When SrYAu2Zn2 in P-3m1 is calculated with r²SCAN+SOC, the volume is 22.7 Å³/atom.
When ordered Hf0.75Zr0.25O2 in I-42m is calculated with M06-SX, the volume is 11.1 Å³/atom.
When Bi3GaAl2Cd3Te3 in Cm is calculated with TM, the volume is 32.9 Å³/atom.
When AgRaLiAs2 in F222 is calculated with r2SCAN, the volume is 23.7 Å³/atom.
We ran MACE-MPA-0 (machine-learned potential) on cubic SmH2 and found that its volume is 13.0 Å³/atom. Measurements on it find a volume of 12.95 Å³/atom (diffraction).
When K2RbFrBr2Cl2 in P2/m is calculated with HSE06, the volume is 39.4 Å³/atom.
When SnAu2Ba in R-3m is calculated with r2SCAN, the volume is 27.9 Å³/atom.
We ran r²SCAN+SOC on YSc4 in I4/mmm and found that its volume is 26.6 Å³/atom.
When Cu2NiCo3 in Pm is calculated with PBEsol, the volume is 10.7 Å³/atom.
We ran r2SCAN on GaInAg2GeO6 in C2 and found that its volume is 13.6 Å³/atom.
We ran r2SCAN on WC-type ZrSe and found that its volume is 20.1 Å³/atom.
We ran PBEsol on BiLiSrTe3 in P21/m and found that its volume is 31.8 Å³/atom.
We ran HSE06+D3 on GaIn3Te3Se in Pm and found that its volume is 33.6 Å³/atom.
We ran r2SCAN on HgGeS in Pmn21 and found that its volume is 25.5 Å³/atom.
We ran r2SCAN on NiRuTi2Ge2 in Pmn21 and found that its volume is 14.5 Å³/atom.
We ran HSE06 on RhNiTa in C2 (remark: doubtful) and found that its volume is 14.0 Å³/atom.
When beta-Cr2N in P-31m is calculated with PBEsol, the volume is 9.3 Å³/atom. Experiment gives it a volume of 9.97 Å³/atom (diffraction).
We ran r²SCAN+D3(BJ)-ATM on ZnO in R3m and found that its volume is 11.7 Å³/atom. Measurements on ZnO (P63mc) find a volume of 11.90 Å³/atom (293 K, diffraction).
When ZrTiTaGe2 in Cmmm is calculated with BEEF-vdW, the volume is 17.5 Å³/atom.
When Ni2HfTe3 in C2/m is calculated with r²SCAN+rVV10, the volume is 22.8 Å³/atom.
When Ru8Cu2Ni3CoPt2 in I4mm is calculated with PBEsol, the volume is 12.6 Å³/atom.
When InCa5 in P-1 is calculated with PET-OMat-S (machine-learned potential), the volume is 37.7 Å³/atom.
When AlScSe3 in Cmc21 is calculated with r²SCAN+D3(BJ), the volume is 23.5 Å³/atom.
When InPd4PtGe in P4/mmm is calculated with PBEsol, the volume is 15.9 Å³/atom.